PBE+U run on TlMnHfF7 [No. 63] finished: largest spin moment on one atom = 4.700 μB
GGA-PBE run on Mn2Ta2O7 [No. 227], AFM, alternating (001) planes finished: largest spin moment on one atom = 4.424 μB, energy relative to the ferromagnetic start = -18.23 meV per Mn atom
HSEsol run on LiFeS2O8 [No. 12], biaxially strained by +1.5% in the (100) plane finished: largest spin moment on one atom = 4.278 μB; vs experimental value: unstrained LiFeS2O8 (P21/c): ordered moment = 4.33 μB (for Fe, 1.85 K, neutron powder diffraction)
r²SCAN run on Na2CrO2F [P-3m1] finished: largest spin moment on one atom = 2.930 μB